1. BrH$_4$P (P4/nmm): r2SCAN+rVV10 volume 12.7 Å³ per atom
2. La$_4$O$_{15}$RaTi$_4$ (P$\bar{3}$c1): DFT (r2SCAN) shear modulus 81 GPa, Young's modulus 209 GPa
3. Al$_{16}$Ba$_8$O$_{31}$ (P1): HSE06, with a core hole range of the O 1s binding energies over the sites in HSE06 0.55 eV
4. AsPPt (P2$_1$3), (2 0 1) facet: DFT (r2SCAN) (remark: may be polar) surface energy 1.70 J/m²
5. CuGaHgTe$_3$ (Cm): hybrid DFT (HSE06) calculated least direct gap 0.49 eV
6. Cd$_4$Cu$_5$Mg (P4/mmm), (1 0 5) facet: DFT (r2SCAN) work function 4.38 eV
7. SeV (P6$_3$/mmc): DFT (r2SCAN) density 5.86 g/cm³, energy above competing phases -107 meV/atom, cohesive energy 4.66 eV/atom
8. GeIn$_2$N$_4$Zn (I$\bar{4}$): an optimally tuned hybrid with spin-orbit coupling calculated band gap 1.51 eV
9. AuCo$_2$CuO$_4$ (P$\bar{6}$m2), temperature: 300: Boltzmann equation in r2SCAN+U mean lattice thermal conductivity in r2SCAN+U at 300 K 65.4 W/(m K), lattice thermal conductivity in its worst direction at 300 K by the Boltzmann equation in r2SCAN+U 35.38 W/(m K), ratio of the best direction's lattice thermal conductivity to the worst's at 300 K by the Boltzmann equation in r2SCAN+U 2.27, mean width of the phonons, as a share of their frequency, at 300 K by the Boltzmann equation in r2SCAN+U 0.72 %, share of the lattice thermal conductivity that is tunnelling between modes at 300 K by the Boltzmann equation in r2SCAN+U 0.13 %
10. NaO$_6$VWY (P2$_1$): r2SCANh volume 11.4 Å³ per atom
11. TiFeCoAl (F-43m), temperature: 300, bands: hse06, carriers: holes, doping: 19: AMSET without the carriers' screening of phonons (r2SCAN's bands fitted to HSE06's, with spin-orbit coupling) mobility of holes at 300 K by AMSET 281 cm²/(V s), mobility of holes at 300 K by AMSET along the second-best axis 281 cm²/(V s), share of polar phonons in the pure crystal's scattering of holes at 300 K 89 %, rate at which polar phonons scatter holes in the pure crystal at 300 K 6.9 per ps, mobility with 10¹⁹ holes per cm³ at 300 K by AMSET 177 cm²/(V s), conductivity with 10¹⁹ holes per cm³ at 300 K by AMSET 284 S/cm
12. GaLiO$_2$ (I$\bar{4}$2d), temperature: 300: hybrid DFT (HSE06) lattice thermal conductivity along c at 300 K by the Boltzmann equation in HSE06 29.88 W/(m K) [experimental value: GaLiO2 (Pna21): thermal conductivity 17 W/(m K) (single crystal, 295 K, 3-omega)]
13. As$_2$Ga$_2$O$_9$Rb$_2$ (P$\bar{1}$): DFT (r2SCAN) density 4.00 g/cm³, cohesive energy 4.38 eV/atom
14. C$_2$NiTh$_2$ (I4/mmm): DFT (r2SCAN) phonon-limited resistivity at 300 K along the best direction 20.99 μΩ cm, ratio of the highest to the lowest resistivity by direction 1.62, phonon-limited resistivity at 77 K by Ziman's formula in r2SCAN 2.62 μΩ cm, rise of the phonon-limited resistivity with temperature at 300 K in r2SCAN 0.444 % per K, Drude lifetime of the electrons at 300 K in r2SCAN 29.6 fs, plasma energy in r2SCAN 2.42 eV
15. HgMo3Se6 (C2/m): r2SCAN+rVV10 volume 22.6 Å³ per atom
16. CY (I4$_1$/amd): DFT (r2SCAN) density 4.22 g/cm³, cohesive energy 6.24 eV/atom, states at Fermi level 0.262 per eV per atom